[GGA-PBEsol] hexagonal TaMn2 intermetallic (P63/mmc, No. 194), under biaxial strain of -1% in the (10-10) plane: volume = 12.6 Å³ per atom; vs experiment: unstrained TaMn2 (P63/mmc): volume = 13.26 Å³/atom (diffraction)
[GGA-PBE] monoclinic In3NPAs (Cm, No. 8), uniaxial strain ∥ [001]: -0.8%: volume = 23.3 Å³ per atom
[PBE+D3(BJ)] cubic Cu3Bi intermetallic (Fm-3m, No. 225): volume = 15.9 Å³ per atom
[GGA-PBE] chalcopyrite CuAlSe2 (I-42d): volume = 22.3 Å³ per atom; vs experiment: volume = 21.54 Å³/atom (diffraction)
[vdW-DF-C09] orthorhombic BaAg2ZrTe4 (barium silver zirconium telluride) (Cmm2, No. 35): volume = 31.7 Å³ per atom
[PBE+D3(BJ)] monoclinic BiSbSe3 (Cm, No. 8), under 6 GPa pressure: volume = 23.6 Å³ per atom
[MACE-MPA-0 (machine-learned potential)] orthorhombic Fe3Cu4In intermetallic (Pmmm, No. 47): volume = 13.2 Å³ per atom
[r²SCAN] tetragonal cesium superoxide, under biaxial strain of -1% in the (001) plane: volume = 22.6 Å³ per atom; vs experiment: unstrained CsO2 (I4/mmm): volume = 24.55 Å³/atom (diffraction)
[GGA-PBE] Pb2TiSnO6 (Pmm2): volume = 13.5 Å³ per atom
[LDA] TaNbO5 (Pm), +2% uniaxial strain along [001]: volume = 13.3 Å³ per atom
[GGA-PBEsol] hexagonal ordered Na0.5Li0.5Te (P63/mmc, No. 194): volume = 27.4 Å³ per atom
[LDA] NbMo3C2N2 (Pm), -1.6% biaxial strain in the (010) plane: volume = 9.9 Å³ per atom